Sc₂PdSi₂ (space group C2/m) ([001] axis strained uniaxially by +2.4%) was studied in DFT-HSE06, where its computed band gap equals 0.00 eV.
Within DFT-r2SCAN, ScGaGe (space group Cmcm) (lattice parameters set to ScSiGe values) is found to have a Debye temperature from elastic wave velocities of 339.7 K.
Ga₆AlSb₃As₄ (space group Imm2) was studied in DFT-r2SCAN, where its harmonic mean of the directional hole effective masses equals 0.094 m₀.
Within DFT-PBEsol, Cd2CrAl3O8 (space group R-3m) is found to have a cell volume per atom of 10.7 Å^3/atom.
Within DFT-PBEsol, IrPt₅ (space group C2/m) (pressurized to 12 GPa) is found to have a N(E) within ~0.2 eV of EF of 1.473 states/eV per atom.
Within DFT (LDA), Cr₂AgS₄ (space group Fd3̄m) (spin arrangement: tetrahedral) is found to have a highest spin magnetic moment among all atomic sites of 2.276 Bohr magnetons and a relative energy (ferromagnetic start = 0) of 98.56 meV per Cr atom.
Zr₂VS₄Se₂ (space group P3m1) was studied in rev-vdW-DF2, where its cell volume per atom equals 22.1 Å^3/atom.
CeIrAl₄Ga₂ (space group P4/mmm) was studied in DFT-HSE06, where its computed band gap equals 0.00 eV.
TiIr₂Ge (space group Fm3̄m) (lattice parameters set to FeIr₂Ge values) was studied in AM05, where its N(E) within ~0.2 eV of EF equals 1.614 states/eV per atom and its ⟨vF⟩ equals 2.060 10⁵ m/s.
Within r2SCAN+D3(BJ)-ATM, ZrTaNbSb (space group I4/mmm) is found to have a cell volume per atom of 19.7 Å^3/atom.
Within SevenNet-l3i5 (machine-learned potential), Ru4Ni5 (space group I4/mmm) (on the lattice of Ru4Ir5) is found to have a bulk modulus K of 95 GPa.
Ba₅SrLa₂In₈ (space group I4/mmm) was studied in DFT-PBEsol, where its N(E) within ~0.4 eV of EF equals 0.732 states/eV per atom.
C₁₂H₁₀CuN₁₂ (space group P1̄) was studied in rVV10 (remark: doubtful), where its harmonic mean of the directional hole effective masses equals 4.398 m₀.
Ba3Mn2FeO9 (space group P3m1) (+0.75% biaxial strain in the (0001) plane) was studied in DFT-r2SCAN, where its N(E) within ~0.4 eV of EF equals 0.470 states/eV per atom, its spin polarization near EF equals 30.07 %, its highest spin magnetic moment among all atomic sites equals 3.588 Bohr magnetons, its E_strain equals 1.138 meV per atom and its direction-averaged in-plane stress σip (positive for tension) equals 2.365 GPa.
InGaSe₃ (space group P6₃/mmc) was studied in MACE-MPA-0 (machine-learned potential), where its cell volume per atom equals 25.6 Å^3/atom.
BaSr₃O₈ (space group Pmm2) (+1.12% [001]/[100] shear strain) was studied in TASK, where its median photon energy hν for optical transitions equals 11.73 eV.
Sn7Ge7Si2 (space group P3m1) was studied in DFT-r2SCAN, where its ΔEf equals 0.07 eV per atom.
Within DFT-PBEsol, Sc₃Ag₃VTe₈ (space group R3̄m) (pressurized to 6 GPa) is found to have a (V − V0)/V0 of -8.754 %.
Within DFT-PBEsol, Ga₆N₂P₃Sb (space group Pm) is found to have a cell volume per atom of 17.9 Å^3/atom.
RuPtP (space group F4̄3m) (biaxially strained by +1% in the (110) plane) was studied in PET-OMAD-S (machine-learned potential), where its cell volume per atom equals 14.3 Å^3/atom.
C₆H₄Br₂O₂Se (space group Pc) (pressurized to 1.5 GPa) was studied in MS-B86bl, where its conduction-band effective mass equals 1.12 m₀.
Mg₃IrO₆ (space group R3̄) was studied in AM05, where its ΔEf equals -1.78 eV per atom.
Within r2SCAN+D3(BJ), C12F8N4S2 (space group C2/m) (at 4.5 GPa) (remark: doubtful: the cell may not be fully relaxed) is found to have a cell volume per atom of 10.5 Å^3/atom.
MgZn₃Se₃Te (space group P3m1) was studied in DFT-PBEsol, where its conduction-band effective mass equals 0.11 m₀.
Within DFT-PBEsol, Sc₃Zr₃VBi₂ (space group P6̄2m) is found to have a N(E) within ~0.2 eV of EF of 0.988 states/eV per atom.
C10F8N2 (space group P21/c) was studied in GW (G₀W₀@r2SCAN), where its computed band gap equals 5.70 eV.
BaSrSc₄O₈ (space group P1) was studied in MACE-MPA-0 (machine-learned potential), where its bulk modulus K equals 43 GPa.
GeC (space group P3m1) (lattice parameters set to SiC values) was studied in TPSS, where its computed band gap equals 0.00 eV.
La₂Ni₄GaSi₃ (space group P4̄m2) was studied in MACE-MPA-0 (machine-learned potential), where its ΔEf equals -0.75 eV per atom.
MgCu₂SiS₄ (space group I4̄2m) was studied in N12, where its cell volume per atom equals 18.1 Å^3/atom. When MgCu2SiS4 (Pmn21) is measured, the volume is 18.83 Å³/atom (293 K, diffraction).
Within HSE06+D3, C₆H₆N₂O₂ (space group Pna2₁) (pressurized to 4 GPa) is found to have a d_max from N to its first coordination shell of 1.345 Å and a (V − V0)/V0 of -14.86 %.
Within DFT-PBEsol, Zr₂Co₃NiSi₄ (space group C222) is found to have a cell volume per atom of 13.2 Å^3/atom.